First-principles data

GGA-PBEsol run on rhombohedral Cu3Sn2Pb intermetallic in R32, No. 155 finished: atomic volume = 19 Å^3/atom
AM05 run on rhombohedral Sb in R-3m, No. 166 finished: atomic volume = 30 Å^3/atom [experiment: volume = 30.20 Å³/atom (diffraction)]
GGA-PBEsol run on hexagonal copper silicide Cu2Si in P-62m, No. 189 finished: atomic volume = 12 Å^3/atom
r²SCAN run on TiAg in Pmma, -2.4% biaxial strain in the (010) plane finished: atomic volume = 17 Å^3/atom [experiment: unstrained TiAg (P4/mmm): volume = 17.17 Å³/atom (diffraction)]
r²SCAN run on cubic Li3Tl intermetallic in Fm-3m, No. 225, +0.5% biaxial strain in the (111) plane finished: atomic volume = 18 Å^3/atom [experiment: unstrained Li3Tl (Fm-3m): volume = 18.55 Å³/atom (diffraction)]
PET-OMAD-S (machine-learned potential) run on tetragonal copper zinc tin sulfide Cu2ZnSnS4 in I-4, No. 82, +2.4% biaxial strain in the (001) plane finished: atomic volume = 20 Å^3/atom [experiment: unstrained Cu2ZnSnS4 (I-4): volume = 20.02 Å³/atom (293 K, diffraction)]
GGA-PBEsol run on tetragonal titanium molybdenum nitride TiMo2N in P4/nmm, No. 129 finished: atomic volume = 13 Å^3/atom
DFT-LDA run on In3AsSb2 in P63mc finished: atomic volume = 32 Å^3/atom
GGA-PBEsol run on trigonal AlBNP in P3m1, No. 156, -0.75% biaxial strain in the (0001) plane finished: atomic volume = 11 Å^3/atom
r²SCAN run on rhombohedral LaFeO3 in R-3c, No. 167 finished: atomic volume = 12 Å^3/atom [experiment: LaFeO3 (Pnma): volume = 12.10 Å³/atom (50 K, diffraction)]
DFT-LDA run on monoclinic ordered In0.5Ga0.5S in Cm, No. 8 finished: atomic volume = 21 Å^3/atom
GGA-PBEsol run on orthorhombic gallium selenide GaSe in Pnnm, No. 58 finished: atomic volume = 26 Å^3/atom [experiment: GaSe (P63/mmc): volume = 24.13 Å³/atom (diffraction)]
GGA-PBEsol run on tetragonal ordered MgSe0.4Te0.6 in I-4m2, No. 119, +1.6% uniaxial strain along [001] finished: atomic volume = 30 Å^3/atom
SCAN+rVV10 run on tetragonal magnesium oxide MgO in P42/mnm, No. 136, -1% uniaxial strain along [110] finished: atomic volume = 12 Å^3/atom [experiment: unstrained MgO (Fm-3m): volume = 9.34 Å³/atom (296 K, diffraction)]
PET-OMat-S (machine-learned potential) run on orthorhombic CoPdNi4 intermetallic in Cmmm, No. 65 finished: atomic volume = 12 Å^3/atom
SCAN run on sulvanite-type Cu3VTe4 finished: atomic volume = 25 Å^3/atom
PET-OMAD-S (machine-learned potential) run on Nb5W in Cmmm finished: atomic volume = 17 Å^3/atom
r²SCAN run on cubic TiIrRhGa intermetallic in F-43m, No. 216 finished: atomic volume = 14 Å^3/atom
rigid-ion Morse (force field) run on orthorhombic ordered Sn0.75Si0.25O2 in Cmmm, No. 65 finished: atomic volume = 11 Å^3/atom
GGA-PBEsol run on Ca2Bi2O7 in C2/m finished: atomic volume = 17 Å^3/atom
optB88-vdW run on Pd7Au in Fm-3m finished: atomic volume = 16 Å^3/atom
rSCAN run on NbCoSi in F-43m finished: atomic volume = 15 Å^3/atom
GGA-PBEsol run on Zn4S3Se in P-4m2 finished: atomic volume = 20 Å^3/atom
GGA-PBEsol run on trigonal Th2As2Se in P-3m1, No. 164 finished: atomic volume = 27 Å^3/atom
DFT-LDA run on AlSb in F-43m, +0.8% biaxial strain in the (110) plane finished: atomic volume = 29 Å^3/atom [experiment: unstrained AlSb (F-43m): volume = 28.86 Å³/atom (diffraction)]
PET-OMat-S (machine-learned potential) run on orthorhombic Co2RhAl3 intermetallic in Cmmm, No. 65 finished: atomic volume = 12 Å^3/atom
HSE run on rhombohedral Al5N2As3 in R3m, No. 160 finished: atomic volume = 17 Å^3/atom
optB88-vdW run on tetragonal lanthanum lithium fluoride LaLi5F8 in I-4m2, No. 119 finished: atomic volume = 11 Å^3/atom
r²SCAN run on orthorhombic MgInSc2Ni intermetallic in Cmcm, No. 63 finished: atomic volume = 20 Å^3/atom
PET-OMat-S (machine-learned potential) run on tetragonal ordered Ga0.25Al0.75Bi in P-4m2, No. 115 finished: atomic volume = 34 Å^3/atom
HSE run on rhombohedral sodium silver antimonide Na3Ag3Sb2 in R-3m, No. 166 finished: atomic volume = 26 Å^3/atom
mBEEF run on monoclinic calcium zinc phosphide CaZnP in C2/m, No. 12 finished: atomic volume = 22 Å^3/atom